Cd$_5$Sn$_3$Se$_8$ (R$\bar{3}$m, #166), biaxial ε$_∥$ = +3%, (0001) plane; r2SCAN meta-GGA; min. optical phonon freq. at Γ (imag. as negative): 23.87 cm-1
PbMoF$_6$ (R$\bar{3}$, #148); LDA+U+SOC; near-Fermi-level density of states (DOS, window half-width ≈ 0.2 eV): 0.915 states/eV per atom; maximum local spin moment: 1.638 Bohr magnetons; highest atom-resolved orbital moment m$_L$ in absolute value: 0.322 Bohr magnetons
SrO$_4$Br$_2$ (Ccce, #68); HSE06+D3; lattice parameter a: 6.105 Å; unit-cell parameter b: 13.64 Å; unit-cell parameter c: 6.022 Å; density: 4.125 g/cm3; mean NN distance: 1.844 Å
Sc2PdAl3 (R-3m); GGA-PBEsol; second-order elastic constant C$_{33}$: 224.1 GPa; second-order elastic constant C$_{44}$: 66.28 GPa; VRH Poisson's ratio: 0.237; v$_L$ (polycrystal): 6.714 km s⁻¹; polycrystalline transverse sound velocity: 3.941 km s⁻¹; Debye temperature from elastic constants: 503.8 K
FePd$_2$Rh (I$\bar{4}$m2, #119), under 4 GPa; GGA-PBEsol (remark: without LO-TO splitting); top zone-centre optical mode: 242 cm-1
LaAu$_2$Ge$_2$ (I4/mmm, #139); GGA-PBEsol; near-Fermi-level density of states (DOS, window half-width ≈ 0.2 eV): 0.287 states/eV per atom; direction-averaged ω$_p$: 4.859 eV; ħω_p,ab: 4.631 eV; Drude ħω_p (c-axis component): 5.285 eV; direction-averaged ρλ: 17.31 10⁻¹⁶ Ω m²; (ρλ)_ab: 19.27 10⁻¹⁶ Ω m²
Zr3ZnPtNiAl3 (P-6); HSE06 hybrid DFT (remark: doubtful: the average over energy may be far from the value at the Fermi level itself, and can even change the other way); near-Fermi-level density of states (DOS, window half-width ≈ 0.2 eV): 0.343 states/eV per atom
Na4GaCl5 (C2/m); r2SCAN meta-GGA; orientationally averaged effective hole mass (harmonic average): 2.252 m_e; max. Γ phonon freq. (computed cell): 204.5 cm-1
LaPt$_3$Cu$_2$ (P6/mmm, #191); GGA-PBEsol; ΔE$_f$: -0.66 eV per atom
orthorhombic lanthanum orthotantalate; GGA-PBEsol; average volume per atom: 13.5 Å³/atom [expt.: volume 13.61 Å³/atom (diffraction)]
YAuC$_2$ (Amm2, #38); SCAN; near-Fermi-level density of states (DOS, window half-width ≈ 0.2 eV): 0.217 states/eV per atom; average band velocity magnitude at E$_F$: 5.148 10⁵ m/s
Ba$_2$MgS$_2$Br$_2$ (I4/mmm, #139), under biaxial strain of +2% in the (100) plane, other dimensions fixed; r2SCAN meta-GGA; min. optical phonon freq. at Γ (imag. as negative): 45.51 cm-1; ε$_∞$ (isotropic average): 3.874; polarization-averaged long-wavelength refractive index: 1.968